formula; symmetry; system; method; remark; result; expt.
Ta; Im-3m; (110) surface, 13.9 Å film; RPBE; -; DOS near E_F (about ±0.2 eV) 1.226 states/eV per atom; -
B2 ScCu; -; -; LDA; -; DOS near E_F (about ±0.4 eV) 0.796 states/eV per atom; -
ordered Si0.5Sn0.5; Pmma; -; r2SCAN; -; E_f 0.16 eV per atom; -
4H-Ge; P63/mmc; neutral Ge vacancy (site 1 of 2), 32-atom cell; PBE0; doubtful: the moment doesn't fit the electron count, so bands are partly filled on this k-mesh; "calculated highest occupied to lowest unoccupied eigenvalue gap 0.000 eV; cell spin magnetic moment 1 μB; largest on-site spin moment 0.151 μB"; -
rutile (titanium(IV) oxide); -; (110) surface, t_film = 9.7 Å; Buckingham (force field); -; E_surf 1.80 J m⁻²; TiO2 (rutile, P42/mnm): mean surface energy = 2.2 J/m² (surface enthalpy)
Ta2MoCN2; Amm2; -; SevenNet-l3i5 (machine-learned potential); -; "G_VRH 73.51 GPa; VRH Young's modulus 205.3 GPa; isotropic Poisson ratio (VRH) 0.397; isotropic aggregate V_P 5.984 km s⁻¹; isotropic aggregate V_S 2.477 km s⁻¹; Debye temperature derived from elastic moduli 369.7 K"; -
ordered Sn0.125Ge0.75Si0.125; P3m1; neutral Sn vacancy (V(Sn)), supercell of 32 atoms; BLYP; -; DOS near E_F (about ±0.4 eV) 0.200 states/eV per atom; -
LiAg2; P2/m; neutral Ag vacancy (V(Ag)) (next to 10 Ag and 2 Li), supercell of 24 atoms; BLYP; -; DOS near E_F (about ±0.4 eV) 0.271 states/eV per atom; -
(11-20)-oriented SrMgSeTe surface; R3m; t_film = 6.5 Å; AM05; -; calculated E_gap 2.04 eV; -
NaGaTe2; I4/mcm; -; PBEsol; -; E_f -0.56 eV per atom; -
(110)-oriented B2 AlPd surface; -; t_film = 4.3 Å; PBE; -; vacuum work function 4.76 eV; -
Ba2Pd7Hg3O14; C2/m; Pt on the Pd site (Pt(Pd)) (site 4 of 4), 1 of 7 replaced; r2SCAN; -; DOS near E_F (about ±0.4 eV) 0.175 states/eV per atom; -
(10-10)-oriented wurtzite indium monoantimonide surface; -; t_film = 8.1 Å; HSE06; -; electron affinity χ 3.72 eV; InSb (F-43m): electron affinity = 4.59 eV
Pb2CuTeO6; I4/m; P substituting for O (1-fold site), 1 in 30; HSE06; doubtful; calculated maximum gap around the Fermi energy 0.951 eV; -
ordered Sn0.125Ge0.875Se; Cm; Bi on the Se site (Bi(Se)) (site 6 of 6), 1 of 16 replaced; rVV10; -; "calculated maximum gap around the Fermi energy 0.514 eV; calculated highest occupied to lowest unoccupied eigenvalue gap 0.000 eV"; -
YSc3InN5; I4mm; -; PET-OMat-S+D3(BJ) (machine-learned potential); -; bulk elastic modulus 184 GPa; -